DFT-PBEsol predicts that LaPd8In2 (P-1) (remark: doubtful: it relaxed to a cell whose proportions differ from the given one's by over 8%; without LO-TO splitting) has a highest phonon wavenumber at q = 0 (without LO–TO splitting) of 189 1/cm.

DFT-r2SCAN predicts that the (112̄0) surface plane of CuIr₄RuW₂ (P3m1, trigonal) (5.5 Å thick layer) has a surface energy of 3.1 J/m².

DFT-r2SCAN gives bromine substituting for selenium in SnCdCu₂S₂Se₂ (C2, monoclinic) (sublattice concentration 1/8) an a-axis lattice constant of 12.57 angstrom, a b-axis length of 5.729 angstrom, a cell length c of 5.734 angstrom, a mean distance between the dopant and its 4 nearest neighbours of 2.780 angstrom and a ΔV_atom/V_atom of 1.520 %.

B1WC predicts that a neutral hydrogen interstitial defect in CsCl₂ (I4/mmm, tetragonal) (simulation box of 30 atoms) (remark: doubtful: differences from other cells or methods may come from unequal k-meshes, smearings or other settings) has a highest spin magnetic moment among all atomic sites of 0.373 Bohr magnetons.

DFT-HSE06 predicts that antimony substituting for selenium in CaSeO₃ (calcium selenite) (P2₁/c, monoclinic) (sublattice concentration 1/8) has an a-axis lattice constant of 6.473 angstrom, a b-axis length of 6.809 angstrom, a cell length c of 8.225 angstrom, a mean distance between the dopant and its 3 nearest neighbours of 1.890 angstrom and a ΔV_atom/V_atom of 1.325 %.

PET-MAD-S 1.6 (machine-learned potential) gives InGa₅Sb₃Bi₂As (Pmm2, orthorhombic) a B_0 of 46 GPa.

DFT-r2SCAN predicts that the (010) surface plane of NiZr₂S₄ (Cm, monoclinic) (7.3 Å thick layer) has an E_vac − E_CBM of 4.1 eV.

HISS gives a neutral oxygen self-interstitial in Zr₂O (P3̄1m, trigonal) (simulation box of 27 atoms) a density of states within about 0.4 eV of the Fermi energy of 0.244 states/eV per atom.

DFT-HSE06 gives karrooite (MgTi2O5) (Cmcm) a computed bandgap of 4.4 eV. Measurements on MgTi2O5 (Cmcm) find a band gap of 3.6 eV (298 K).

DFT-r2SCAN predicts that TbTaO4 (C2/c) has a computed bandgap of 0.5 eV. As measured, it has a band gap of 4.0 eV (optical transmittance).

SevenNet-0 (machine-learned potential) gives the (100) surface of Co5Cu2 (Immm) (6.2 Å film) a surface energy of 2.2 J/m².

DFT-PBEsol predicts that manganese substituting for silicon in Nb₃Si₂ (P4/mbm, tetragonal) (sublattice concentration 1/12) has a substitutional energy of 1.7 eV.